Within HSE06@PBE, a (110) slab of ferroelectric NaNO2 (film 15.2 angstroms in thickness) is found to have a calculated bandgap energy of 4.36 eV. In the lab, bulk NaNO2 (Imm2) shows an optical gap of 3.22 eV (77 K, optical absorption onset). Within PBE, a (11-20) slab of RhCo [P-6m2, #187] (film 9.2 angstroms in thickness) is found to have a WF of 4.14 eV. Within PBEsol, a (100) slab of HfTi2 (~7 Å slab cut parallel to {111} of the cubic parent structure, with Ta occupying the outermost Ti sites) is found to have a mean nearest-neighbour distance of 2.817 angstrom, a height difference Δz between the highest and lowest atoms of 5.236 angstrom and a separation between a replacement atom and the closest atom in the rest of the thin film of 2.740 angstrom. GaAlSbP [P3m1] was studied in PBEsol, where its density of states N(E) averaged over approximately E_F ± 0.4 eV equals 0.087 states/eV per atom. Within SevenNet-0+D3(BJ) (machine-learned potential), a nanosheet of TlGaSSe [P3m1, #156] (2L) is found to have a cleavage energy E_cl of 0.43 J/m^2. NbWS3Se [P3m1, #156] was studied in r2SCAN+D3(BJ) (remark: doubtful), where its density of states N(E) averaged over approximately E_F ± 0.4 eV equals 0.373 states/eV per atom. Within PBEsol, a (11-20) slab of In2GaPAs2 [P3m1, #156] (film 4.2 angstroms in thickness) is found to have a conduction band minimum below the vacuum level of 3.66 eV. HfTiO4 [P21/m] was studied in PET-OMat-S (machine-learned potential), where its mean atomic volume equals 18.9 Å³ per atom. Within r²SCAN, the (001) surface of FeSi-type RuSi [P213] (4.7 Å film) (remark: doubtful: it includes the strain energy of another functional's geometry) is found to have a surface formation energy of 2.14 J/m^2. A (110) slab of Nb3W [Fm-3m, #225] (film 9.2 angstroms in thickness) was studied in PBE, where its mean nearest-neighbour distance equals 2.734 angstrom, its film thickness measured between the outermost atomic centers equals 6.870 angstrom and its smallest interatomic separation equals 2.682 angstrom. Within PBEsol, the (0001) surface of α-quartz SiO2 [P3221] (7.3 Å film) is found to have a conduction band minimum below the vacuum level of 4.92 eV. In experiments on SiO2 (amorphous), the electron affinity is 0.9 eV (300 K, approximate). Within HSE06, the (110) surface of zinc-blende AlAs [F-43m] (6.1 Å film) is found to have a calculated bandgap energy of 0.91 eV. Measurements on bulk AlAs (cubic, F-43m) find a band gap of 2.16 eV (indirect). Cd5HgS3Te3 [P3m1, #156] was studied in RPBE (remark: doubtful: it includes the strain energy of another functional's geometry), where its ΔE_f equals -0.41 eV per atom. Ta3NbW4 [Pmmm] was studied in LDA, where its ΔE_f equals -0.09 eV per atom. Within PBEsol, a niobium-for-tantalum substitution in TaPbS2 [P63/mmc, #194] (doped with 12.5% niobium) (remark: doubtful: differences from other cells or methods may come from unequal k-meshes, smearings or other settings) is found to have a density of states N(E) averaged over approximately E_F ± 0.4 eV of 0.329 states/eV per atom. Ti3Ta2NbC6 [P2/m, #10] was studied in SCAN (remark: doubtful: it includes the strain energy of another functional's geometry), where its ΔE_f equals -0.89 eV per atom. A (100) slab of Ga2AlPAs2 [I-4m2, #119] (film 7.9 angstroms in thickness) was studied in revPBE+D3, where its ionization energy equals 5.03 eV. Ta3Hf2MnSb2 [Pm, #6] was studied in r²SCAN, where its magnetic moment per atom equals 0.19 μB per atom. A silicon-for-phosphorus substitution (site 2 of 6) in AlBP2 [Pm, #6] (1 of 12 replaced) was studied in PBE, where its unit-cell parameter a equals 6.189 angstrom, its unit cell dimension b equals 3.509 angstrom, its c equals 8.917 angstrom, its mean dopant–neighbour distance over the 4 closest atoms equals 2.241 angstrom and its atomic volume change ΔΩ/Ω_0 equals 0.171 %. A selenium-for-antimony substitution in Ga3PAsSb [P3m1, #156] (1 of 4 replaced) was studied in PBE+D3(BJ) (remark: doubtful: it includes the strain energy of another functional's geometry), where its substitution energy equals -0.58 eV. Within PBE, a sulfur-for-bromine substitution in Na3OBr [Pm-3m, #221] (1 of 8 replaced) is found to have a total magnetic moment per cell of 0.998 μ_B and a largest local spin magnetic moment μ_spin of 0.115 μ_B. Within SevenNet-0 (machine-learned potential), a (100) slab of Sc3CoC4 [Immm, #71] (film 8.5 angstroms in thickness) is found to have a surface formation energy of 1.76 J/m^2. Within PBEsol, the (001) surface of rock-salt ScN [Fm-3m] (4.5 Å film) is found to have an ionization energy of 3.36 eV. TiTaAl4 [Amm2, #38] was studied in PBE, where its density of states N(E) averaged over approximately E_F ± 0.2 eV equals 0.427 states/eV per atom.